berndtite (tin(IV) sulfide) in P3̄m1, ε_biax = +2% in the (0001) plane
functional: optB86b-vdW
volume: 23 Å³ per atom

Ga₃NP₂ in P3m1
functional: DFT (LDA)
theoretical electronic band gap: 0.0 eV

lithium arsenide in P6₃/mmc, +3% uniaxial strain parallel to [0001]
functional: PBEsol+D3(BJ)
volume: 15 Å³ per atom
observed: unstrained Li3As (P63/mmc): volume = 16.27 Å³/atom (diffraction)

In₃La in Pm3̄m
functional: DFT (PBEsol)
remark: doubtful
avg. Fermi velocity vF: 5.798 10⁵ m/s

Cd3HgS4 in P-43m
functional: DFT (PBEsol)
volume: 25 Å³ per atom

titania in Pnma
functional: DFT (LDA)
remark: doubtful: it includes the strain energy of another functional's geometry
enthalpy of formation: -3.3 eV atom⁻¹
observed: TiO2 (phase not stated): formation enthalpy = -938.7 kJ/mol, or -3.243 eV/atom (298 K)

TiSiC2 in R3m
functional: MACE-MPA-0 (machine-learned potential)
remark: without LO-TO splitting
highest-frequency Γ mode without LO–TO splitting: 615 cm-1

copper, +1.6% equibiaxial strain in (001), other strain components zero
functional: DFT (PBE)
(ρλ)_ab: 6.884 10⁻¹⁶ Ω m²
c-axis resistivity–mean free path product: 6.944 10⁻¹⁶ Ω m²
strain energy per atom: 4.624 meV per atom
mean in-plane stress σ∥ (positive = tensile): 4.200 GPa

Ge₂STe in R3m, ε_biax = +0.75% in the (0001) plane
functional: DFT (LDA)
harmonic average of the effective mass of holes over crystal directions: 0.107 m0
strain energy per atom: 0.918 meV per atom
mean in-plane stress σ∥ (positive = tensile): 0.871 GPa

Al₃GaN₄ in P3m1
functional: DFT (PBE)
me*: 0.27 m0

C₂WZr in P6̄m2
functional: DFT (PBEsol)
elastic Debye temperature θD: 567.8 K

Al₂CuRh in P3m1, at the lattice parameters of AgCuAl₂
functional: DFT (r2SCAN)
avg. Fermi velocity vF: 5.693 10⁵ m/s
ħω_p (directional average): 6.403 eV
in-plane Drude plasma frequency: 6.369 eV
Drude ħω_p (c-axis component): 6.471 eV
ρ0λ averaged over transport directions: 8.637 10⁻¹⁶ Ω m²
(ρλ)_ab: 8.233 10⁻¹⁶ Ω m²